DFT results

ordered Cd0.25Mg0.25Zn0.5Se [P-42m, tetragonal] by r²SCAN+D3(BJ) -> effective mass of electrons 0.14 mₑ
ordered PbS0.5Se0.5 [P4/nmm, tetragonal], neutral Cu interstitial, 32-atom simulation cell by LDA -> calculated largest gap near EF 0.270 eV, calculated E_gap (HOMO-LUMO) 0.000 eV [experiment: undoped PbS0.5Se0.5 (alloy, Fm-3m): band gap = 0.33 eV (300 K)]
MnPdTe2 [P-3m1, trigonal], (10-10) surface, t_film = 14.3 Å by LDA -> magnetic moment 0.86 Bohr magnetons per atom
actinium dihydride [Fm-3m, cubic], (111) surface, t_film = 13.5 Å by LDA -> average DOS within approximately ±0.2 eV of the Fermi level 0.329 states/eV per atom
scandium oxide [R3m, rhombohedral], (11-20) surface, t_film = 8.5 Å by PBEsol -> IP 5.24 eV
HfZrN2Cl2, sheet by PBE (remark: doubtful) -> IP 6.74 eV
ordered Cd0.5Zn0.5S [P3m1, trigonal], (11-20) surface, t_film = 3.9 Å by HSE06@PBE -> electron affinity χ 3.33 eV
ordered Sn0.5GeSi3.5C [Cm, monoclinic] by r2SCAN -> formation energy from the elements 0.29 eV per atom
AgTlSe [Pnma, orthorhombic], (010) surface, t_film = 6.9 Å by PBEsol -> IP 4.74 eV
HfMg [P-6m2], (11-20) surface, 7.6 Å film by PBE -> ⟨dNN⟩ 2.950 Å, film thickness measured between the outermost atomic centers 6.234 Å, shortest interatomic distance d_min 2.834 Å
zirconium disulfide, atomically thin sheet by PBE -> IP 6.45 eV
HfMoN2O2 [C2/m, monoclinic], (110) surface, t_film = 11.2 Å by PBEsol -> electron affinity χ 4.54 eV